r2SCAN run on In4Al2N3P3 (space group #8), S incorporated on the P sublattice (next to 2 Al and 2 In), 1 of 9 replaced finished: lattice constant a = 6.432 Å, lattice constant b = 11.15 Å, lattice constant c = 6.160 Å, mean distance from the doped site to its 4 nearest neighbours = 2.445 Å, change in volume per atom = 0.318 %
r2SCAN run on bowieite (Rh2S3) finished: lattice constant a = 8.513 Å, lattice constant b = 6.005 Å, lattice constant c = 6.163 Å, density = 6.367 g/cm³, mean distance to the nearest neighbour = 2.325 Å, shortest distance between two atoms = 2.311 Å [lab value: a = 8.462, b = 5.985, c = 6.138 Å (diffraction, on the paper's own axes), density 6.4 g/cm³ (orthorhombic)]
HSE06 run on Sr2AlBiO6 (space group P21/c) finished: lattice constant a = 5.617 Å, lattice constant b = 5.594 Å, lattice constant c = 9.691 Å
r2SCAN run on Y5Ge3 (space group P63/mcm), Sb substituting for Ge, 1 in 12 finished: lattice constant a = 8.538 Å, lattice constant c = 6.430 Å, mean distance from the doped site to its 11 nearest neighbours = 3.287 Å, change in volume per atom = 0.838 %
r2SCAN run on MgCdHg2Se4 (space group #121), Bi incorporated on the Hg sublattice, x_Bi = 25% finished: lattice constant a = 6.267 Å, lattice constant c = 12.17 Å, mean distance from the doped site to its 4 nearest neighbours = 2.852 Å, change in volume per atom = 4.827 %
HSE06 run on gahnite (ZnAl2O4) finished: lattice constant a = 8.081 Å [lab value: a = 8.078 Å (cubic)]
r2SCAN run on WMoCu2Al8 (space group #149) finished: lattice constant a = 4.886 Å, lattice constant c = 8.513 Å
r2SCAN run on Cd2Ge (space group Fm-3m) finished: lattice constant a = 6.527 Å, density = 7.105 g/cm³, mean distance to the nearest neighbour = 2.826 Å, mean distance from Cd to its 4 nearest neighbours = 2.826 Å